First-principles data

We ran r2SCAN+U on HgMn2O4 (I41/amd) and found that its maximum on-site magnetic moment is 3.36 μB and its magnetization is 0.00 T.

When Hf2NbO6Br (P1) is calculated with r2SCAN+rVV10, the enthalpy of formation is -3.2 eV/atom.

When KBiO2 (I4/mcm) is calculated with r2SCAN+rVV10, the total magnetic moment per atom is 0.0 μB/atom.

When MnAgTeO₆ (C2, monoclinic) is calculated with PBE, the density is 5.77 g/cm³, the cohesion energy is 4.03 eV/atom and the N(E_F) is 0.22 per eV per atom.

We ran r2SCAN on GaPtMn₆ (P6̄m2, hexagonal) and found that its density is 8.39 g/cm³, its cohesion energy is 3.79 eV/atom and its N(E_F) is 0.44 per eV per atom.

When Al₂MnNiO₆ (R3, rhombohedral) is calculated with r2SCAN+U, the mean atomic volume is 9 Å^3/atom.

We ran optB86b-vdW on ReNaO₄ (I4₁/amd, tetragonal) and found that its mean atomic volume is 16 Å^3/atom.

We ran HSE06 on HgTl₄Te₃ (I222, orthorhombic) and found that its computed energy band gap is 0.5 eV.

We ran r2SCAN+rVV10 on Co₃O₄ (P2/m, monoclinic) and found that its maximum on-site magnetic moment is 2.47 μB, its magnetization is 0.00 T and its lowest energy among non-FM spin configurations, referenced to FM is -22 meV per magnetic atom. Experimentally, Co3O4 (normal spinel, Fd-3m) has an ordered moment of 3.02 μB (for Co).

When Ni4Al3Si2 (R-3m) is calculated with r2SCAN, the mean atomic volume is 12 Å^3/atom.

We ran r2SCAN on PtPdNi₄ (C2/m, monoclinic) and found that its density is 12.14 g/cm³, its energy relative to the most stable decomposition products is 41 meV per atom, its cohesion energy is 4.76 eV/atom and its N(E_F) is 1.19 per eV per atom.

When AcRbS₂ (P6₃/mmc, hexagonal) is calculated with HSE06 (remark: without LO-TO splitting), the highest Γ-point phonon frequency is 253 1/cm.

We ran PBE on ZrU₂B₄H₂ (R3̄m, rhombohedral) and found that its enthalpy of formation is -0.6 eV/atom.

We ran r2SCAN+rVV10 on FeYBr (P3̄m1, trigonal) and found that its enthalpy of formation is -0.9 eV/atom.

When Al₂LaGe₂ (P3̄m1, trigonal) is calculated with r2SCAN, the computed energy band gap is 0.0 eV. In the lab, it shows a band gap of 0 eV (a metal, no gap).

When Y2Cu4P5 (I4/mmm) is calculated with r2SCAN, the density is 5.54 g/cm³, the cohesion energy is 4.44 eV/atom and the N(E_F) is 0.25 per eV per atom.